Simulation summary

Formula	Space group	Case	Theory	Mean atomic volume [Å^3/atom]	observed
In	#166	-	DFT-r2SCAN	26.3	In (I4/mmm): volume = 25.49 Å³/atom (diffraction)
tetragonal TiRh	-	-	DFT-PBEsol	14.5	volume = 14.95 Å³/atom (diffraction)
Li₉NS₃	#221	-	LAK	12.8	-
Nb₂SSe₃	#156	-	rev-vdW-DF2	21.4	-
In₂Ga₂BSb₅	#160	-	DFT-r2SCAN	29.3	-
Pt3Ag5	P4/mmm	-	DFT-PBEsol	15.9	-
Ti5Al	Cmmm	-1.6% biaxial strain in the (001) plane	DFT-r2SCAN	16.6	-
Cs₂UCl₆	#164	-	PBEsol+U	32.2	volume = 32.80 Å³/atom (diffraction)